Co₄As₄SeS₃ (#146) / PBEsol / mean electron mass: 1.82 electron masses
Pt₂Ti₂S₃Se₅ (#6) / optB88-vdW / energy of formation: -0.86 eV per atom
RuPdNi2Si8 (P4/mmm) / PBEsol / resistivity at 300 K: 17.4 μΩ cm
MgGa2Se4 (Fd-3m) / PBEsol / lowest optical phonon at the zone centre (negative if imaginary): 50.56 cm⁻¹ / birefringence (extraordinary less ordinary index): 0.000 [observed: MgGa2Se4 (I-4): size of the birefringence = 0.048 (at 546 nm, polarizing microscope with Berek compensator)]
ScSb₃S₆ (#148) / PBEsol / theoretical band gap: 1.51 eV
InZnNi₂Pt₂Sc₂ (#115) / MACE-MPA-0 (machine-learned potential) / energy of formation: -0.69 eV per atom
lithium lanthanum indium telluride (Li₂LaInTe₄) (#10) / PBEsol / bulk modulus: 33 GPa
HfTi2AlC4 (Pmmm) / r²SCAN / density: 6.772 g/cm³ / mean distance to the nearest neighbour: 2.172 Å / lattice constant a: 3.117 Å / lattice constant b: 4.462 Å / lattice constant c: 6.156 Å / mean distance from the Ti site to its 6 nearest neighbours: 2.204 Å